DFT results

tetragonal LiGaO$_2$ (I4$_1$/amd) by SCAN+rVV10 (remark: doubtful: the cell isn't fully relaxed) -> volume 8.6 A^3/atom [lab value: LiGaO2 (Pna21): volume 10.75 Å³/atom (diffraction)]
tetragonal LaCuRhGe$_2$ (I$\bar{4}$m2) by r2SCAN -> volume 18.5 A^3/atom
monoclinic GeTe$_2$ (P2$_1$/c), at a pressure of 1.5 GPa by rVV10 -> volume 31.2 A^3/atom
orthorhombic Ta$_7$Cr (Cmmm) by r2SCAN -> volume 17.3 A^3/atom
orthorhombic Ti$_2$LiSn (Cmmm) by PET-OMat-S (machine-learned potential) -> volume 17.4 A^3/atom
La3In2Ga (P-3m1), +1.5% uniaxial strain along [11-20] by PET-OMAD-S (machine-learned potential) (remark: doubtful: this method may have relaxed the cell to another structure than the given one) -> volume 27.6 A^3/atom
rhombohedral Cd$_3$HgSe$_4$ (R3m) by Stillinger-Weber (force field) -> volume 27.8 A^3/atom
ScAlSi (I41md) by SevenNet-l3i5 (machine-learned potential) -> volume 18.4 A^3/atom
rhombohedral Si$_2$GeSn (R3m), at a pressure of 8 GPa by r2SCAN -> volume 22.0 A^3/atom
K2CaSn2S4 (C2/m) by PBEsol -> volume 30.0 A^3/atom
orthorhombic WMoRu$_5$Rh (Amm2) by PBEsol -> volume 13.8 A^3/atom
orthorhombic InAl$_2$NAs$_2$ (Imm2) by BLYP -> volume 21.4 A^3/atom
rock-salt InAs by GAM -> volume 25.8 A^3/atom [lab value: InAs (F-43m): volume 27.79 Å³/atom (diffraction)]
monoclinic BeP (C2/m) by AM05 -> volume 14.6 A^3/atom
Y6BiO12 (R-3) by LDA -> volume 13.4 A^3/atom
HfAlC2 (P4/mmm) by HISS+SOC -> volume 11.3 A^3/atom
orthorhombic Si$_4$C$_3$Ge (Pmm2), under biaxial strain of -1% in the (001) plane by r²SCAN+SOC -> volume 12.2 A^3/atom
wurtsalt ZnZrN$_2$ (P3m1), at a pressure of 10 GPa by r2SCAN -> volume 11.7 A^3/atom
Mg5S2SeTe2 (Cm) by PBEsol -> volume 27.1 A^3/atom
rock-salt InP, under biaxial strain of -1% in the (110) plane by GFN1-xTB (tight binding) -> volume 19.8 A^3/atom [lab value: unstrained InP (F-43m): volume 25.41 Å³/atom (diffraction)]
SnSiGe2 (Pmm2) by PET-OMat-S (machine-learned potential) -> volume 25.9 A^3/atom
hexagonal Ti$_4$AuC$_2$S (P$\bar{6}$m2) by r²SCAN+D3(BJ) -> volume 13.0 A^3/atom
monoclinic BaCd$_3$Sn$_2$O$_8$ (Pm) by r2SCAN -> volume 13.7 A^3/atom
NaLa2TaO6 (P21/c), -0.8% biaxial strain in the (010) plane by HSE12s+SOC -> volume 13.7 A^3/atom
Hf4AuC2S (P-6m2) by optB88-vdW -> volume 15.7 A^3/atom
MgAl2Se4 (I-42m) by PET-OMat-S (machine-learned potential) -> volume 25.8 A^3/atom
LiCaYF6 (P3) by r2SCAN -> volume 11.4 A^3/atom
sinoite (Si$_2$N$_2$O) by r2SCAN -> volume 11.9 A^3/atom [lab value: volume 11.70 Å³/atom (diffraction)]
rhombohedral Cd$_2$InN (R$\bar{3}$m) by r2SCAN -> volume 18.8 A^3/atom
rhombohedral MnPtF$_6$ (R$\bar{3}$), +1% uniaxial strain parallel to [11$\bar{2}$0] by r2SCAN -> volume 13.4 A^3/atom [lab value: unstrained MnPtF6 (R-3): volume 13.30 Å³/atom (diffraction)]
cubic MgTiAuZn (F$\bar{4}$3m) by r2SCAN -> volume 16.5 A^3/atom
trigonal In$_4$NAs$_3$ (P3m1), at a pressure of 1.5 GPa by TM -> volume 24.1 A^3/atom